Computed values

GFN1-xTB (tight binding) gives tetragonal platinum monosulfide (remark: doubtful: it relaxed to a cell whose proportions differ from the given one's by over 8%; without LO-TO splitting) a maximum zone-center phonon frequency (no LO-TO splitting) of 370 cm-1.

MACE-MPA-0 (machine-learned potential) gives Cu3TaS3Te in #160 (under uniaxial strain of -1% in the [1-100] direction) a V/N of 23 Å3/atom.

hybrid DFT (HSE06) predicts that the Pd-Co-Au-In compound PdCo3Au3In5 in #156 has a V/N of 20 Å3/atom.

MACE-MPA-0 (machine-learned potential) gives CdGeZn2O4 in #10 a compression modulus of 141 GPa.

HISS gives cadmium gadolinium oxide (CdGd3O) in #166 (under uniaxial strain of -2% in the [0001] direction) a largest on-site spin moment of 7.075 μB.

DFT (LDA) gives the Pt-Co-Ga compound Pt4Co4Ga in #139 a formation energy from the elements of -0.2 eV/atom.

DFT (PBEsol) gives Ga5PAs2Sb2 in #119 an elastic tensor component C44 of 46.85 GPa, a Poisson's ratio (Voigt–Reuss–Hill average) of 0.249, a Vickers hardness predicted by an empirical model of 5.705 GPa, an aggregate compressional wave velocity VP of 4.638 km s⁻¹, a polycrystalline transverse sound velocity of 2.680 km s⁻¹ and a θD from elastic constants of 305.4 K.

hybrid DFT (HSE06) gives nickel(II) chloride in #14 (in the unit cell of PdCl2) a computed electronic band gap of 2.7 eV. When unstrained NiCl2 (R-3m) is measured, the band gap is 4.7 eV (single crystal, 100 K, photoconductivity).

DFT (r2SCAN) gives lanthanum scandium aluminum oxide (LaScAl2O6) in #123 a length of lattice vector a of 3.702 Å, a c-axis length of 7.393 Å, a D_calc of 5.472 g cm⁻³, a mean distance to the closest neighbouring atom of 1.984 Å, a shortest O–X distance (X in the first shell) of 1.783 Å and a longest O–neighbour distance in the first coordination sphere of 1.913 Å.

SevenNet-0 (machine-learned potential) predicts that cobalt platinum nickel silicide (CoPt4Ni3Si4) in #6 ((001) plane strained biaxially by -1.5%) has a strain energy Es of 3.174 meV/atom and an average in-plane normal stress (+ tensile, − compressive) of -2.484 GPa.

vdW-DF-C09 gives Y2FePt3Si4 in P-4m2 (remark: doubtful: it includes the strain energy of another functional's geometry) a formation energy from the elements of -1.0 eV/atom.

PBEsol+D3(BJ) gives In7GaSe5S3 in #156 (under 1.5 GPa) a V/N of 25 Å3/atom.